Simulation summary

crystal  symmetry  case  lab value  method  remark  result
Cu2O  Pn-3m  (111) surface, 7.5 Å film  -  PBE+U  -  γ_surf 0.85 J m⁻²
Ti  P6/mmm  -  -  TPSS  -  near-Fermi-level density of states (DOS, window half-width ≈ 0.4 eV) 1.134 states/eV per atom
GeSi₅  C2/m  -  -  DFT (PBE)  -  formation energy from the elements 0.01 eV/atom
ordoñezite (ZnSb₂O₆)  -  (100) facet, 7.0 Å thick film  -  rev-vdW-DF2  doubtful: it includes the strain energy of another functional's geometry  γ_surf 1.17 J m⁻²
ScSbSeTe₂  R3m  two-dimensional crystal, layer number N = 1  -  PBE+D3(BJ)  doubtful  VBM depth below vacuum 5.68 eV
BiSbTe₃  R3m  two-dimensional crystal, 2-layer  -  hybrid DFT (HSE06)  -  calculated minimum direct band gap 0.733 eV
marcasite-type FeP2  Pnnm  (010) surface, 14.1 Å film  -  PET-OMat-S (machine-learned potential)  -  γ_surf 1.67 J m⁻²
BaSrZrSnO₆  I4/mmm  -  -  DFT (PBE)  doubtful: it includes the strain energy of another functional's geometry  formation energy from the elements -2.74 eV/atom
delafossite AgInO₂  R3̄m  -  volume = 14.63 Å³/atom (diffraction)  SevenNet-l3i5 (machine-learned potential)  -  cell volume per atom 15.5 A^3/atom
BC₂N  Pmm2  -  -  DFT (PBE)  -  lattice parameter a 2.538 Å; length of lattice vector b 2.566 Å; c-axis lattice parameter 3.645 Å
Cd₂ZnS₂Se  Imm2  -  -  DFT (PBEsol)  -  calculated energy band gap 1.03 eV
GaSe  -  two-dimensional crystal  -  DFT (LDA)  -  electron affinity 3.61 eV
Cu3Au-type LiAu₃  -  (111) facet, 9.2 Å thick film  -  revPBE  doubtful  near-Fermi-level density of states (DOS, window half-width ≈ 0.2 eV) 0.301 states/eV per atom
Y₂O₂Te  I4/mmm  -  -  DFT (PBEsol)  -  lattice parameter a 3.882 Å; c-axis lattice parameter 12.29 Å; density 6.051 g/cm³; average nearest-neighbor distance 2.454 Å; shortest interatomic distance 2.219 Å
ordered W₀.₇₅Mo₀.₂₅Si₂  Immm  -  -  PET-MAD-S 1.6 (machine-learned potential)  without LO-TO splitting  maximum zone-center phonon frequency (no LO-TO splitting) 446 cm-1
W₂MoS₆  Cm  two-dimensional crystal, layer number N = 1  -  PBE+D3(BJ)  -  energy of cleavage 0.54 J m⁻²
chalcopyrite CuInS2  I-42d  (110) surface, 3.9 Å film  CuInS2 (I-42d): ionisation energy = 5.05 eV  DFT (r2SCAN)  -  VBM depth below vacuum 5.55 eV
Co₃PdSi₄  R3  -  -  DFT (PBEsol)  doubtful: the average over energy may be far from the value at the Fermi level itself, and can even change the other way  near-Fermi-level density of states (DOS, window half-width ≈ 0.4 eV) 0.351 states/eV per atom
Ge3Si5  P3m1  P substituting for Ge (site 3 of 3), 1 in 12  -  MS2  doubtful: it includes the strain energy of another functional's geometry  ΔE_sub 0.43 eV
elpasolite-type Cs₂KAgF₆  -  Rb substitutional on K, 1 out of 4  -  DFT (PBEsol)  -  ΔE_sub 0.18 eV
ordered GaTe₀.₂₅Se₀.₂₅S₀.₅  Cm  two-dimensional crystal, 2-layer  -  HSE06@PBE  -  calculated minimum direct band gap 1.776 eV
TaNbO₅  Pm  neutral H interstitial, 28-atom supercell  -  DFT (PBE)  -  cell spin magnetic moment 1 Bohr magnetons
Fe₂B  I4/mcm  (101) facet, 4.8 Å thick film  -  DFT (PBE)  doubtful: it includes the strain energy of another functional's geometry  γ_surf 2.63 J m⁻²
Te₁₁Se  P1  neutral O interstitial, 36-atom supercell, Te-rich conditions  -  PBE+D4  doubtful: it includes the strain energy of another functional's geometry  defect formation enthalpy ΔHf -0.03 eV